First-principles data

DFT-r2SCAN run on hexagonal WOs₅B₂ in #187 finished: mean atomic volume = 12.4 A^3/atom
DFT-PBE run on δ-aluminium oxide hydroxide in #31 finished: mean atomic volume = 7.3 A^3/atom; vs experiment: volume = 7.05 Å³/atom (diffraction)
DFT-PBE run on tetragonal CaOs₂B₂ in #139 finished: mean atomic volume = 16.0 A^3/atom
DFT-PBE run on triclinic Er₂CuGe₄O₁₂ in #2 finished: mean atomic volume = 13.5 A^3/atom; vs experiment: volume = 13.07 Å³/atom (diffraction)
r2SCAN+rVV10 run on rhombohedral Ge₃As₃Te₂ in #166 finished: mean atomic volume = 25.3 A^3/atom
DFT-r2SCAN run on monoclinic KLa₂TaO₆ in #14 finished: mean atomic volume = 15.5 A^3/atom
r2SCAN+U run on LiMn2F6 in Pc finished: mean atomic volume = 11.9 A^3/atom
DFT-PBE run on hexagonal SrP₂N₄ in #182 finished: mean atomic volume = 12.7 A^3/atom
DFT-r2SCAN run on SrCaSb in I4/mmm, no spin finished: mean atomic volume = 34.6 A^3/atom
DFT-r2SCAN run on cubic La₂MgZn in #225 finished: mean atomic volume = 28.7 A^3/atom
DFT-PBE run on SmTeI in Pmmn finished: mean atomic volume = 46.0 A^3/atom
DFT-r2SCAN run on tetragonal calcium superoxide (Ca(O₂)₂) in #140 finished: mean atomic volume = 12.9 A^3/atom
DFT-r2SCAN run on orthorhombic ZrTi₂CuN in #63 finished: mean atomic volume = 14.2 A^3/atom
DFT-r2SCAN run on monoclinic Ca₃B₂O₄F₄ in #5 finished: mean atomic volume = 12.3 A^3/atom
DFT-r2SCAN run on MnAl2Te4 in I-4 finished: mean atomic volume = 32.2 A^3/atom
DFT-r2SCAN run on orthorhombic Np₂In₅Sn in #55 finished: mean atomic volume = 25.3 A^3/atom
r2SCAN+rVV10 run on SbIBr2Cl8 in P-1 finished: mean atomic volume = 29.3 A^3/atom
DFT-PBE run on Cs3CdBr5 in I4/mcm finished: mean atomic volume = 43.8 A^3/atom; vs experiment: volume = 40.29 Å³/atom (diffraction)
DFT-r2SCAN run on Ag3AsI6 in R3 finished: mean atomic volume = 38.8 A^3/atom
DFT-PBE run on tetragonal rubidium hexaiodostannate(IV) finished: mean atomic volume = 45.9 A^3/atom; vs experiment: Rb2SnI6 (Fm-3m): volume = 43.36 Å³/atom (diffraction)
DFT-PBE run on Zr2Pd2In in P42/mnm finished: mean atomic volume = 19.6 A^3/atom
DFT-PBE run on Fe2MnSi in P4/mmm finished: mean atomic volume = 11.4 A^3/atom; vs experiment: Fe2MnSi (Fm-3m): volume = 10.92 Å³/atom (diffraction)
DFT-r2SCAN run on Lu2InC in P63/mmc finished: mean atomic volume = 20.9 A^3/atom
DFT-r2SCAN run on monoclinic MnAg₇O₂ in #12 finished: mean atomic volume = 15.2 A^3/atom
DFT-HSE06 run on trigonal BaBe₂Al₂HfO₈ in #147 finished: mean atomic volume = 10.7 A^3/atom
DFT-r2SCAN run on NiAs-type CuSn finished: mean atomic volume = 18.6 A^3/atom; vs experiment: volume = 19.33 Å³/atom (diffraction)
DFT-r2SCAN run on tetragonal LiEuOSe in #129 finished: mean atomic volume = 17.8 A^3/atom
DFT-PBE run on AuIn2 in R-3m finished: mean atomic volume = 26.2 A^3/atom; vs experiment: AuIn2 (Fm-3m): volume = 22.91 Å³/atom (diffraction)
DFT-r2SCAN run on monoclinic Na₂Fe₅O₈ in #10 finished: mean atomic volume = 10.5 A^3/atom
DFT-r2SCAN run on AlCrVSe4 in Pmc21 finished: mean atomic volume = 22.1 A^3/atom
DFT-r2SCAN run on orthorhombic K₂Se₂S in #36, nonmagnetic calculation finished: mean atomic volume = 30.3 A^3/atom
DFT-r2SCAN run on tetragonal Ag₂Ba₂CoO₂Se₂ in #139 finished: mean atomic volume = 20.1 A^3/atom; vs experiment: volume = 19.85 Å³/atom (298 K, diffraction)